crystal; space group; case; lab value; theory; remark; volume per atom [Å³/atom]
TiGe; #65; -; -; HSE; -; 15.9
Mg4PdAg2; #166; -; -; HSE; -; 19.4
Zn3P2O8; #2; -1.5% uniaxial strain along [010]; unstrained Zn3P2O8 (C2/c): volume = 12.80 Å³/atom (diffraction); MACE-MPA-0 (machine-learned potential); -; 11.7
Co7Pd; #187; -; -; r²SCAN; -; 11.3
D0a NbPt3; -; -0.5% biaxial strain in the (100) plane; unstrained NbPt3 (P21/m): volume = 15.35 Å³/atom (diffraction); PET-MAD-S 1.6 (machine-learned potential); -; 15.6
W3MoN4; Fmm2; -; -; r²SCAN; -; 10.2
MnGa2Al6; P-62m; -; -; MACE-MPA-0 (machine-learned potential); -; 15.4
Ca3W2O7; #139; -; -; CHGNet 0.3.0 (machine-learned potential); -; 13.8
CdHgOTe; #81; -0.75% biaxial strain in the (001) plane; -; MACE-MPA-0+D3(BJ) (machine-learned potential); -; 24.3
Hf2SSeTe2; Pmm2; -; -; GGA-PBEsol; -; 27.4
NiAg2CuO4; #10; +1% biaxial strain in the (001) plane; -; GGA-PBEsol; doubtful; 11.5
Fe3CoN4; #215; +0.5% biaxial strain in the (001) plane; -; PET-OMat-S (machine-learned potential); -; 9.5
ordered BeGe0.5Si0.5As2; #82; -; -; GGA-PBEsol; -; 19.3
Mg2RhAl3; #166; at 10 GPa; -; PET-MAD-S 1.6 (machine-learned potential); -; 15.1
Y3NbO7; #63; -; -; r²SCAN; -; 13.0
HgPb2SnS4; Cmmm; -; -; GGA-PBEsol; -; 23.9
2H-CuAlO2; -; -; volume = 9.99 Å³/atom (diffraction); PBEsol+D3(BJ); -; 9.8
LaCoSiP; #129; -; -; HSE; -; 18.9
CBrN; #44; -; -; LDA; -; 21.5
Ni8AgAu3; #187; -; -; GGA-PBEsol; -; 12.8
Mg3La2O6; #160; -; -; SevenNet-l3i5 (machine-learned potential); -; 15.7
B2 ScRu; #221; -; volume = 16.43 Å³/atom (diffraction); LDA; -; 15.4
Rb4HfS4; #121; -; -; GGA-PBEsol; -; 44.0
Ba2PrRuO6; #139; -; -; MACE-MPA-0 (machine-learned potential); -; 16.0